Task: estimate the r2SCAN meta-GGA result for the (11-20) face of CoFeNi3 (space group No. 160) (4.9 Å thick).
Answer: magnetic moment per atom 1.47 μB/atom

Experimentally, CrPt3 (Pm-3m) has a saturation moment per atom of 0.63 μB (spontaneous magnetization).
Task: estimate the r2SCAN meta-GGA result for L12 CrPt3 (space group Pm-3m).
Answer: magnetic moment per atom 0.75 μB/atom

As measured, O3RuSr (GdFeO3-type orthorhombic perovskite, Pnma) has a saturation moment per atom of 0.32 μB (approximate).
Task: estimate the LDA+SOC result for cubic perovskite O3RuSr.
Answer: magnetic moment per atom 0.23 μB/atom

Task: estimate the PBEsol+SOC result for hexagonal O3Sm2 (space group No. 164).
Answer: magnetic moment per atom 1.98 μB/atom